Computed values

* Ba2TlInBr5Cl (P1, No. 1): evGW@r2SCAN calculated VBM–CBM gap 5.92 eV
* TiRhZn (P-3m1): MACE-MPA-0 (machine-learned potential) shear modulus (VRH average) 38.52 GPa, polycrystalline Young's modulus (Hill) 106.7 GPa, elastic stiffness constant C11 253.8 GPa, elastic stiffness constant C12 113.3 GPa, elastic stiffness constant C13 107.9 GPa, elastic stiffness constant C33 225.4 GPa
* B20 PtAl (P2_13, No. 198): MACE-MPA-0 (machine-learned potential) (remark: without LO-TO splitting) highest-frequency Γ mode without LO–TO splitting 304 cm⁻¹
* K2CuIrH6 (P-3m1, No. 164), +0.5% biaxial strain in the (0001) plane: PBEsol+SOC softest optical mode frequency at q = 0 (negative if unstable) -42.64 cm⁻¹
* cubic BN, +2% uniaxial strain along [001]: GGA-PBEsol (remark: without LO-TO splitting) highest-frequency Γ mode without LO–TO splitting 1035 cm⁻¹; vs expt.: unstrained BN (zinc blende (cubic), F-43m): highest zone-centre phonon = 1056 cm⁻¹ (Raman scattering)
* TiTaMoIr (F-43m): TPSS average volume per atom 15.7 A^3/atom
* HgRhNiIn (F-43m, No. 216), on the lattice of MgRhNiIn: r2SCAN meta-GGA average distance from each atom to its closest neighbor 2.693 Å, average distance from the Hg site to its 8 nearest neighbors 2.693 Å
* SiBiS3 (P-31m): TASK harmonic mean of the directional hole effective masses 0.947 m0
* Ca2Zn2AsS2Cl (Imm2, No. 44): GGA-PBEsol ΔH_f -1.14 eV atom⁻¹
* Ta2RhCo (P4/mmm): SOGGA11 (ρλ)_c 8.423 10⁻¹⁶ Ω m²
* Ca2In2S5 (P-3m1, No. 164), +1.6% biaxial strain in the (0001) plane: r2SCAN+D3(BJ)-ATM average volume per atom 25.4 A^3/atom
* PdCu3 (P6_3/mmc, No. 194): HSEsol average volume per atom 12.3 A^3/atom; vs expt.: PdCu3 (P4/mmm): volume = 12.50 Å³/atom (diffraction)